We ran RPBE on AlSn<sub>2</sub>VO<sub>8</sub> (I-4, No. 82) (remark: doubtful: it includes the strain energy of another functional's geometry) and found that its ΔH<sub>f</sub> is -1.8 eV atom⁻¹.
When In3As2Sb (Cm) is calculated with DFT-r2SCAN, the ΔH<sub>f</sub> is -0.3 eV atom⁻¹.
When TmSm<sub>2</sub>Co<sub>2</sub>Al<sub>9</sub> (Immm, No. 71) is calculated with DFT-PBE, the ΔH<sub>f</sub> is -0.5 eV atom⁻¹.
When InBSb2 (P-4m2) is calculated with DFT (LDA), the ΔH<sub>f</sub> is 0.4 eV atom⁻¹.
We ran DFT-PBE on Pb<sub>2</sub>TlTaO<sub>6</sub> (Fm-3m, No. 225) and found that its ΔH<sub>f</sub> is -1.5 eV atom⁻¹.
When WMoGe<sub>2</sub>Si<sub>2</sub> (Cm, No. 8) is calculated with DFT-r2SCAN, the ΔH<sub>f</sub> is -0.2 eV atom⁻¹.
We ran DFT-PBEsol on Cu<sub>2</sub>AgSn (Fm-3m, No. 225) and found that its ΔH<sub>f</sub> is 0.0 eV atom⁻¹.
We ran PBEsol+D3 on Sn<sub>2</sub>GeSi<sub>3</sub>N<sub>8</sub> (C2, No. 5) (remark: doubtful: it includes the strain energy of another functional's geometry) and found that its ΔH<sub>f</sub> is -0.7 eV atom⁻¹.
When WSTe (P-6m2, No. 187) is calculated with DFT-PBEsol (remark: doubtful: it includes the strain energy of another functional's geometry), the ΔH<sub>f</sub> is -0.4 eV atom⁻¹.
When ordered Hf<sub>0.5</sub>Ti<sub>0.5</sub>Se<sub>2</sub> (P-3m1, No. 164) is calculated with PBE+D3(BJ), the ΔH<sub>f</sub> is -1.2 eV atom⁻¹.
We ran DFT (LDA) on Pd2Ge (Pnma) and found that its ΔH<sub>f</sub> is -0.5 eV atom⁻¹.
Experimentally, TiMn2 (P63/mmc) has a formation enthalpy of -86.75 kJ/mol (298 K, drop calorimetry). When TiMn<sub>2</sub> (P6<sub>3</sub>/mmc, No. 194) is calculated with DFT-PBEsol, the ΔH<sub>f</sub> is -0.3 eV atom⁻¹.
We ran MACE-MPA-0 (machine-learned potential) on CoFe (Pmm2, No. 25) and found that its ΔH<sub>f</sub> is 0.0 eV atom⁻¹.
We ran PET-OMat-S (machine-learned potential) on InAlPSb (Pmm2, No. 25) and found that its ΔH<sub>f</sub> is 0.2 eV atom⁻¹.
We ran DFT-r2SCAN on TaHfC (P3m1, No. 156) and found that its ΔH<sub>f</sub> is -0.7 eV atom⁻¹.
We ran RPBE on Ba<sub>2</sub>BiNbO<sub>6</sub> (P4/mmm, No. 123) (remark: doubtful: it includes the strain energy of another functional's geometry) and found that its ΔH<sub>f</sub> is -2.3 eV atom⁻¹.
We ran DFT-r2SCAN on In<sub>6</sub>AsSb<sub>5</sub> (P3m1, No. 156) and found that its ΔH<sub>f</sub> is -0.3 eV atom⁻¹.
We ran PBE+U on In<sub>6</sub>Cr<sub>2</sub>PtO<sub>8</sub> (R-3m, No. 166) and found that its ΔH<sub>f</sub> is -1.6 eV atom⁻¹.
When MgAl2TiO6 (P4/mmm) is calculated with AM05 (remark: doubtful: it includes the strain energy of another functional's geometry), the ΔH<sub>f</sub> is -2.5 eV atom⁻¹.
We ran SevenNet-0 (machine-learned potential) on ordered AlP<sub>0.25</sub>As<sub>0.75</sub> (P3m1, No. 156) and found that its ΔH<sub>f</sub> is -0.5 eV atom⁻¹.
We ran RPBE on TaSiC2 (P3m1) (remark: doubtful: it includes the strain energy of another functional's geometry) and found that its ΔH<sub>f</sub> is 0.1 eV atom⁻¹.
When AlB<sub>3</sub>N<sub>4</sub> (Imm2, No. 44) is calculated with PET-MAD-S 1.6 (machine-learned potential) (remark: doubtful: it includes the strain energy of another functional's geometry), the ΔH<sub>f</sub> is -1.0 eV atom⁻¹.
We ran DFT-PBE on SiGe<sub>2</sub> (P-3m1, No. 164) and found that its ΔH<sub>f</sub> is 0.0 eV atom⁻¹.
We ran DFT (LDA) on Pb<sub>4</sub>C<sub>3</sub>Ge (R3m, No. 160) and found that its ΔH<sub>f</sub> is 1.3 eV atom⁻¹.
When ordered Ga<sub>0.5</sub>Al<sub>0.5</sub>N (P3m1, No. 156) (P3m1 atomic arrangement with 33% mixed pairs) is calculated with DFT-PBEsol, the ΔH<sub>f</sub> is -1.1 eV atom⁻¹.
When WNbCo<sub>6</sub> (P4/mmm, No. 123) is calculated with DFT (LDA) (remark: doubtful: it includes the strain energy of another functional's geometry), the ΔH<sub>f</sub> is -0.2 eV atom⁻¹.
When KPb<sub>2</sub>Br<sub>5</sub> (I4/mcm, No. 140) is calculated with DFT-PBEsol (remark: doubtful: it includes the strain energy of another functional's geometry), the ΔH<sub>f</sub> is -1.3 eV atom⁻¹.
When W<sub>2</sub>Nb<sub>2</sub>Se<sub>3</sub>Te<sub>5</sub> (P3m1, No. 156) is calculated with DFT (LDA) (remark: doubtful: it includes the strain energy of another functional's geometry), the ΔH<sub>f</sub> is -0.4 eV atom⁻¹.
When HfNbGe2O8 (I-4) is calculated with MACE-MPA-0 (machine-learned potential), the ΔH<sub>f</sub> is -2.5 eV atom⁻¹.
When Zr<sub>2</sub>TiMoSe<sub>8</sub> (P2/m, No. 10) is calculated with vdW-DF-cx (remark: doubtful: it includes the strain energy of another functional's geometry), the ΔH<sub>f</sub> is -1.1 eV atom⁻¹.
We ran DFT-PBEsol on cubic pyrochlore cadmium pyroniobate and found that its ΔH<sub>f</sub> is -2.2 eV atom⁻¹.
We ran PET-OMat-S (machine-learned potential) on TiVGe4 (F222) and found that its ΔH<sub>f</sub> is -0.3 eV atom⁻¹.